First-principles data

Q: What does PBEsol on HSE06 bands + spin-orbit coupling give for indium(II) telluride (InTe) (space group R3m) (biaxially strained by -4.5% in the (0001) plane)?
A: The direction-averaged μ_e at room temperature is 230.7 cm2/V·s, the electron mobility (strain-plane average, 300 K) is 196.5 cm2/V·s, the mobility of electrons along the normal to the strained plane at room temperature is 299.0 cm2/V·s, the direction-averaged hole drift mobility at room temperature is 146.0 cm2/V·s, the mean μ_p within the strained plane at room temperature is 56.41 cm2/V·s and the component of the hole mobility tensor normal to the strained plane at room temperature is 325.2 cm2/V·s.
In the lab, InTe (I4/mcm) shows a hole mobility of 21 cm²/(V s) (polycrystal, 6.8e+19 carriers per cm³, 295 K, Hall mobility, Hall effect and resistivity).

Task: estimate the HISS+SOC result for wakefieldite (yttrium vanadate) (+4.5% shear, axes [001] and [100]) (remark: without LO-TO splitting).
Answer: ω_max(Γ) 974 cm^-1
In experiments on unstrained YVO4 (I41/amd), the highest zone-centre phonon is 891 cm⁻¹ (powder, FT-Raman).